HfFe₄Al₈ (space group No. 139) / r2SCAN / centroid of the Hf-projected phonon DOS 98 cm-1 / centroid of the Fe-projected phonon DOS 231 cm-1 / centroid of the Al-projected phonon DOS 291 cm-1
zinc indium selenide (ZnIn₂Se₄) (space group No. 82), hole transport / HSE06 + SOC / Seebeck coefficient α for a doping density of 1e+18/cm³ at 300 K 483 μV/K / Seebeck coefficient α for a doping density of 1e+19/cm³ at 300 K 296 μV/K / Seebeck coefficient α for a doping density of 1e+20/cm³ at 300 K 145 μV/K / Seebeck coefficient α for a doping density of 1e+21/cm³ at 300 K 50 μV/K
CrP₂O₇ (space group No. 4) / r²SCAN+U and HSE06 / wavenumber of the most intense infrared band 980 cm-1 / IIR of the strongest band 3272 km/mol / sum of IR intensities 15135 km/mol / highest polar LO phonon frequency 1267 cm-1
B-type dysprosia, n-type carriers / r²SCAN + SOC / Seebeck coefficient α for a doping density of 1e+18/cm³ at 900 K -671 μV/K / Seebeck coefficient α for a doping density of 1e+19/cm³ at 900 K -473 μV/K / Seebeck coefficient α for a doping density of 1e+20/cm³ at 900 K -280 μV/K / Seebeck coefficient α for a doping density of 1e+21/cm³ at 900 K -120 μV/K
A15 Zr₃Au (space group No. 223) / PBEsol + SOC / ħω_ph at 50% of cumulative ρ(77 K) 14 meV
TbCu₄In (space group No. 216), hole transport / r²SCAN + SOC (remark: The undoped crystal's own electrons and holes change the coefficient by 10 μV/K or more up to 10²⁰ per cm³ at 300 K, up to 10²¹ at 600 K and up to 10²¹ at 900 K, and the second set's often at heavier doping and lower temperature too. Those values hang on the overlap, and on giving electrons and holes the same relaxation time. r2SCAN can close a real gap. In the DFT code and without spin-orbit coupling, HSE06 gives these bands no gap) / Seebeck coefficient α for a doping density of 1e+18/cm³ at 300 K 12 μV/K / Seebeck coefficient α for a doping density of 1e+19/cm³ at 300 K 15 μV/K / Seebeck coefficient α for a doping density of 1e+20/cm³ at 300 K 38 μV/K / Seebeck coefficient α for a doping density of 1e+21/cm³ at 300 K 58 μV/K
AgGaGeSe₄ (space group No. 82), at T = 600 K / r²SCAN+rVV10 / cutoff frequency for 50% of the phonon heat transport 26 cm-1 / cutoff frequency for 90% of the phonon heat transport 62 cm-1
MgHgS2 (space group P-4m2) / r2SCAN / volume 24 Å³ per atom
shcherbinaite (vanadium(V) oxide) / r²SCAN+rVV10 / average linear coefficient of thermal expansion (CTE) at 200 K 11.7 ×10⁻⁶ K⁻¹ / average linear coefficient of thermal expansion (CTE) at 300 K 12.6 ×10⁻⁶ K⁻¹ / average linear coefficient of thermal expansion (CTE) at 400 K 13.0 ×10⁻⁶ K⁻¹; vs experimental value: linear thermal expansion coefficient 17.2 10⁻⁶/K (303 to 902 K, X-ray powder diffraction)
BaAu₂F₁₂ (space group No. 215) / r2SCAN (remark: has imaginary modes; without LO-TO splitting) / top zone-centre optical mode 681 cm-1
Mg2CdZn2Se5 (space group Imm2) / r²SCAN+rVV10 and r²SCAN / maximum longitudinal piezoelectric stress coefficient 0.21 C m⁻² / max. longitudinal piezo coefficient d 3.5 pC/N / maximum shear piezoelectric coefficient d 6.5 pC/N / magnitude of dh 0.1 pC/N / maximum longitudinal g coefficient 47.4 mV m/N / maximum k_t² 0.6 %
CaPdTeO₆ (space group No. 163), n-type carriers / HSE06 + SOC / Seebeck coefficient α for a doping density of 1e+18/cm³ at 600 K -825 μV/K / Seebeck coefficient α for a doping density of 1e+19/cm³ at 600 K -626 μV/K / Seebeck coefficient α for a doping density of 1e+20/cm³ at 600 K -428 μV/K / Seebeck coefficient α for a doping density of 1e+21/cm³ at 600 K -226 μV/K
Sr₆SbP₃ (space group No. 11), hole transport / HSE06 + SOC / peak τ-scaled power factor σS²/τ at 300 K 16 ×10¹⁰ W/(m K² s) / peak τ-scaled power factor σS²/τ at 600 K 23 ×10¹⁰ W/(m K² s) / peak τ-scaled power factor σS²/τ at 900 K 26 ×10¹⁰ W/(m K² s)
InSbO4 (space group P21/c), electrons / r²SCAN + SOC / Seebeck coefficient α for a doping density of 1e+18/cm³ at 300 K -310 μV/K / Seebeck coefficient α for a doping density of 1e+19/cm³ at 300 K -133 μV/K / Seebeck coefficient α for a doping density of 1e+20/cm³ at 300 K -35 μV/K
wurtzite-stannite Cu2CdGeS4 (space group Pmn21) / HSE06 + SOC / intrinsic a-axis conductivity per unit relaxation time (σa/τ) at T = 900 K 0.00017 ×10¹⁸ per Ω m s / b-axis electrical conductivity per relaxation time σ/τ of the undoped material at 900 K 0.00015 ×10¹⁸ per Ω m s / σcc/τ at zero doping and T = 900 K 0.00017 ×10¹⁸ per Ω m s
NdZnSbO (space group No. 129) / r2SCAN / highest polar LO phonon frequency 506 cm-1
YGaF₆ (space group No. 225) / r2SCAN / NN Ga–F separation 1.89 Å / NN Y–F separation 2.17 Å
Sr₃Ga₃N₅ (space group No. 2), at T = 600 K / r2SCAN / cutoff frequency for 50% of the phonon heat transport 45 cm-1 / cutoff frequency for 90% of the phonon heat transport 158 cm-1
AgMgVO₄ (space group No. 62), hole transport / r²SCAN + SOC / Seebeck coefficient α for a doping density of 1e+18/cm³ at 300 K 759 μV/K / Seebeck coefficient α for a doping density of 1e+19/cm³ at 300 K 561 μV/K / Seebeck coefficient α for a doping density of 1e+20/cm³ at 300 K 364 μV/K / Seebeck coefficient α for a doping density of 1e+21/cm³ at 300 K 177 μV/K
Sr3ErRhO6 (space group R-3c), at 300 K / r2SCAN / κL,a 4.4 W/m·K / LTC along the b-axis 4.4 W/m·K / c-axis phonon thermal conductivity kph 7.8 W/m·K
Sr₃TiV₂O₉ (space group No. 5) / r²SCAN+U and HSE06 / static k value 80
Ca₄MgAu (space group No. 216) / r2SCAN / rms vibrational amplitude of calcium along a single axis at T = 0 K 0.062 Å / rms vibrational amplitude of magnesium along a single axis at T = 0 K 0.071 Å / rms vibrational amplitude of gold along a single axis at T = 0 K 0.046 Å
Sr₃In₂O₆ (space group No. 139), n-type carriers / HSE06 + SOC / Seebeck coefficient α for a doping density of 1e+18/cm³ at 300 K -366 μV/K / Seebeck coefficient α for a doping density of 1e+19/cm³ at 300 K -180 μV/K / Seebeck coefficient α for a doping density of 1e+20/cm³ at 300 K -57 μV/K
Mn₂GeS₄ (space group No. 62) / r2SCAN / volume 20 Å³ per atom; vs experimental value: volume 20.55 Å³/atom (diffraction)